Computed values

We ran LDA on tetragonal InAuP2 [No. 115] and found that its electronic density of states near the Fermi level (within about 0.2 eV) is 0.215 states/eV per atom and its average band velocity magnitude at EF is 6.599 10⁵ m/s. When sinoite (Si2N2O) (-1% biaxial strain in the (001) plane) is calculated with PBE, the strain energy per atom is 2.020 meV per atom and the average in-plane stress (σxx + σyy)/2 (tensile > 0) is -2.687 GPa. We ran HSE06@PBE on a sheet of HfSSe (+2.4% biaxial strain in its plane) and found that its E_vac − E_CBM is 4.6 eV. We ran PBE on trigonal LiPtO6Cl [No. 149] and found that its reciprocal of the direction-averaged inverse hole effective mass is 1.733 m₀, its G_VRH is 30.24 GPa, its E_Hill is 79.80 GPa, its c11 is 251.9 GPa and its c12 is 101.5 GPa. We ran rev-vdW-DF2 on trigonal ScGe2SbSe5 [No. 156] (-3% uniaxial strain along [1-100]) and found that its calculated band gap Eg is 0.3 eV. We ran PBEsol on 21R-ZnS [R3m] (started as R3m (form 1)) and found that its formation energy per atom is -0.8 eV per atom. As measured, ZnS (sphalerite, F-43m) has a formation enthalpy of -205.98 kJ/mol, or -1.0674 eV/atom (298.15 K). When GaAl5P3As3 [Cm] (on the lattice of InAl5P3As3) is calculated with PBE (remark: doubtful), the electron band mass is 0.13 m₀. When tetragonal B7N6P [No. 119] is calculated with SevenNet-l3i5 (machine-learned potential), the formation energy per atom is -1.0 eV per atom. We ran PET-OMat-S (machine-learned potential) on In2AuBi [F-43m] (remark: without LO-TO splitting) and found that its ω_max(Γ) is 84 cm-1. We ran PET-OMAD-S (machine-learned potential) on zinc-blende ZnTe (-0.8% uniaxial strain along [001]) and found that its V/N is 28 Å³ per atom. In experiments on unstrained ZnTe (F-43m), the volume is 28.22 Å³/atom (diffraction). When orthorhombic PtNi5Si3 [No. 38] is calculated with PBE, the electronic density of states near the Fermi level (within about 0.2 eV) is 0.254 states/eV per atom. When trigonal MgZn3O4 [No. 156] (-3% biaxial strain in the (0001) plane) is calculated with PBE+D4, the electron band mass is 0.21 m₀.